Simulation summary

[PBEsol] LiMgPO₄ in Pnma: volume per atom = 10.0 Å^3/atom [measured: volume = 10.05 Å³/atom (diffraction)]
[LDA] PbGe in F4̄3m, at 4.5 GPa: calculated E_gap = 0.00 eV